Calculated properties

At the rVV10 level, C24H18NPS (P-1, triclinic) shows a length of lattice vector a of 9.597 Å, a b of 9.625 Å, a unit cell dimension c of 10.94 Å, a calculated density of 1.393 g/cm^3, a ⟨dNN⟩ of 1.172 Å and a shortest N–neighbor distance in the first coordination shell of 1.422 Å. In experiments on it, a = 9.731, b = 9.785, c = 11.128 Å (single crystal, 293 K, single-crystal X-ray diffraction, on the paper's own axes).

According to DFT-LDA, a sheet of FeCoPI (+1% biaxial strain in its plane) has a density of states N(E) averaged over approximately EF ± 0.2 eV of 0.549 states/eV per atom.

At the MACE-MPA-0 (machine-learned potential) level, Au5AgPd2Hf4 (I4mm, tetragonal) (I4mm order with 50% unlike pairs) shows a ΔE relative to the I4mm ordered structure (40% unlike pairs) of -2.344 meV atom⁻¹.

According to r²SCAN, AlCuAu2Te4 (C2, monoclinic) has a calculated density of 7.220 g/cm^3 and a ⟨dNN⟩ of 2.599 Å.

At the r²SCAN level, Al2InBSb4 (P-4m2, tetragonal) (remark: doubtful: the gap is so narrow that the bands may be crossed or inverted) shows a calculated bandgap of 0.09 eV.

According to MACE-MPA-0 (machine-learned potential), V2C (divanadium carbide) (P-3m1, trigonal) has a volume of 10.9 Å³ per atom. Experiment gives V2C (Pbcn) a volume of 10.99 Å³/atom (diffraction).

According to r²SCAN, Ni4TiHf2Ge4 (Immm, orthorhombic) has a density of states N(E) averaged over approximately EF ± 0.4 eV of 0.405 states/eV per atom.

According to TASK, AlAgGeS4 (I-4, tetragonal) (+2% uniaxial strain along [001], other dimensions held) has a photon energy at which the absorption coefficient reaches 10 μm⁻¹ of 3.343 eV, a reflectance at 589 nm of 16.21 %, a real part of the complex refractive index at 589 nm of 2.348, an imaginary refractive index (589 nm) of 0.000, a real part of the complex refractive index at 193 nm of 2.596 and an imaginary refractive index (193 nm) of 1.381.

At the GGA-PBEsol level, Al8NiTa2Ti (Fmmm, orthorhombic) (Fmmm order with 100% unlike pairs) shows a volume of 15.2 Å³ per atom.

At the GGA-PBEsol level, W13Ta3 (Amm2, orthorhombic) (+1% uniaxial strain along [010]) shows a volume of 16.1 Å³ per atom.

At the MEAM (force field) level, Mn3CoFe2 (P2/m, monoclinic) (-1.5% biaxial strain in the (010) plane, other dimensions held) shows an E_strain of 6.419 meV atom⁻¹ and a ⟨σ∥⟩ (tension positive) of -6.010 GPa.

According to OFR2, MoC (molybdenum monocarbide) (F-43m, cubic) has an E_form of 0.35 eV/atom. Measurements on MoC (phase not stated) find a formation enthalpy of -8.368 kJ/mol (298 K).